Simulation summary

DFT (r2SCAN) gives TiMn₂Ga₅ in I4/mmm a lattice parameter a of 3.876 angstrom, a c-axis length of 15.53 angstrom, a density ρ of 7.207 g/cm3 and a mean nearest-neighbor separation of 2.620 angstrom.
hybrid DFT (HSE06) gives Cu₂HfSSe₂ in C2/m (+1.2% uniaxial strain along [010]) a volume of 20.5 A^3/atom.
AM05 predicts that Zn3SeTe2 in C222 (-0.75% biaxial strain in the (001) plane) has a calculated E_g of 0.27 eV.
DFT (PBEsol) gives Sc₃O in P6₃22 a ΔE_f of -1.53 eV per atom.
DFT (PBEsol) predicts that CrMn₂AlB₄ in Pmmm has a lowest zone-center optical phonon frequency (negative if imaginary) of 168.7 cm^-1.
hybrid DFT (HSE06) gives NbGe₂ in I4/mmm (+0.75% biaxial strain in the (001) plane) a volume of 16.3 A^3/atom.
r²SCAN+D3(BJ) predicts that Ag2TeCl6 in R-3 (-0.5% biaxial strain in the (11-20) plane) has a strain-induced change in total energy of 0.201 meV per atom and an average of the two in-plane principal stresses (tension taken as positive) of -0.138 GPa.
DFT (r2SCAN) gives Pd₂CuSn in P4/mmm (at 2 GPa) (remark: without LO-TO splitting) an ω_max(Γ) of 206 cm^-1.
GW (G₀W₀@r²SCAN) gives Ag₄HgGe₂O₇ in Cc a calculated E_g of 0.71 eV.
r²SCAN+D3(BJ) predicts that Sb₂AsS₂ in C2/m (+4.5% biaxial strain in the (100) plane) has a volume of 26.0 A^3/atom. As measured, unstrained Sb2AsS2 (C2/m) has a volume of 24.04 Å³/atom (diffraction).
r²SCAN+rVV10 gives ordered Zr₀.₅Ti₀.₅Se₂ in P2/m (-2% biaxial strain in the (001) plane) a DOS within ~0.2 eV of E_F of 0.117 states/eV per atom.
DFT (PBEsol) predicts that Zr₂OsCo in R3̄m (-1.5% biaxial strain in the (110) plane) (remark: not the ground state) has a magnetic moment of 0.00 Bohr magnetons per atom.
RS-DDH gives Ba₃SiO₅ in I4/mcm a calculated minimum vertical band gap of 5.888 eV.
HSE06+D3 predicts that CH₃SiNO in Pnma (-1% biaxial strain in the (001) plane) has a calculated E_g of 7.16 eV.
r²SCAN+rVV10 gives Co₅Ni₃Pt₂ in Amm2 (+6.75% shear strain between [010] and [001]) a magnetic moment of 1.27 Bohr magnetons per atom.
DFT (PBEsol) predicts that Co₅Al in P6̄2m (at 8 GPa) has a lattice parameter a of 4.245 angstrom, a c-axis length of 3.975 angstrom, a density ρ of 8.609 g/cm3, a mean nearest-neighbor separation of 2.433 angstrom, a minimum distance from Al to its nearest neighbors of 2.451 angstrom and a distance from Al to its farthest first-shell neighbor of 2.456 angstrom.